Calculated properties

DFT-PBEsol run on NiFeB₂ (Amm2), +1% biaxial strain in the (001) plane, other dimensions held (remark: doubtful) finished: strain energy = 3.039 meV/atom
PET-OMat-S (machine-learned potential) run on Ru₃LuB₂ (P6/mmm) finished: volume = 13.0 Å³/atom; vs expt.: volume 12.88 Å³/atom (diffraction)
SevenNet-l3i5 (machine-learned potential) run on ordered Cd₀.₅Hg₀.₅S₀.₅Te₀.₅ (P3m1), -1% biaxial strain in the (0001) plane finished: strain energy = 1.237 meV/atom, avg. in-plane stress (+ = tension) = -0.633 GPa
SCAN run on NiIr₂CoSi₄ (Pm) finished: DOS within ~0.2 eV of EF = 0.280 states/eV per atom
DFT-PBEsol run on Na2NiO2 (Cmc21) finished: volume = 11.7 Å³/atom; vs expt.: volume 11.84 Å³/atom (diffraction)
SevenNet-l3i5+D3(BJ) (machine-learned potential) run on B2NP (P-6m2) (remark: doubtful: it relaxed to a cell whose proportions differ from the given one's by over 8%) finished: polycrystalline shear modulus in the Voigt-Reuss-Hill approximation = 25.48 GPa, Hill-averaged Young's modulus = 69.95 GPa, second-order elastic constant C11 = 339.9 GPa, second-order elastic constant C12 = 265.7 GPa, second-order elastic constant C13 = -7.42 GPa, second-order elastic constant C33 = 56.03 GPa
DFT-PBE run on C16 NiZr₂ (I4/mcm), -0.8% biaxial strain in the (001) plane finished: calculated band gap Eg = 0.00 eV; vs expt.: unstrained NiZr2 (I4/mcm): band gap 0 eV (a metal, no gap)
DFT (r2SCAN) run on NbScH₂ (Pmmm), +2.4% uniaxial strain along [100] finished: DOS within ~0.2 eV of EF = 0.400 states/eV per atom, avg. Fermi velocity vF = 3.377 10⁵ m/s, strain energy = 4.375 meV/atom, uniaxial tensile stress (negative in compression) = 4.976 GPa
DFT-PBEsol run on ordered PbSi₀.₅Ge₁.₅ (Cm), +1.2% uniaxial strain along [001] finished: volume = 27.8 Å³/atom
DFT-PBE run on aluminium hydride (R-3c) (remark: without LO-TO splitting) finished: highest optical phonon frequency at Γ = 1983 cm^-1
TPSS run on B1 sodium iodide, +1% biaxial strain in the (111) plane finished: harmonic mean of the directional hole effective masses = 0.816 m_0, strain energy = 0.326 meV/atom, avg. in-plane stress (+ = tension) = 0.263 GPa
PET-OMat-S (machine-learned potential) run on Ag₅PS₄I₂ (Amm2), -1% biaxial strain in the (001) plane finished: frequency of the lowest Γ-point optical mode (negative values denote imaginary frequencies) = 13.60 cm^-1
DFT (r2SCAN) run on K₂SbNbO₆ (Fm-3m) finished: conduction-band effective mass = 0.34 m_0
SevenNet-0 (machine-learned potential) run on ordered PbS₀.₇₅Se₀.₂₅ (Imma) finished: E_form = -0.55 eV per atom
DFT (r2SCAN) run on AlY₃N₄ (Pm) finished: volume = 15.7 Å³/atom
PBE+D3(BJ) run on CrMoO₅S (Pm) finished: lattice parameter along the a axis = 4.292 Å, lattice parameter b = 6.195 Å, c lattice constant = 5.556 Å, density = 3.147 g/cm3, avg. NN distance rNN = 1.723 Å, interaxial angle β in the conventional cell = 111.7 degrees